{"formula": "orthorhombic NiGe", "sg": "Pnma", "xc": "SevenNet-0 (machine-learned potential)", "mean atomic volume [Å³ per atom]": 13.6, "experiment": "volume 13.40 Å³/atom (diffraction)"}
{"formula": "L12 Ni3Pt(111) surface", "sg": "Pm-3m", "case": "6.3-Å-thick slab", "xc": "MEAM (force field)", "surface energy γ [J/m^2]": 1.61}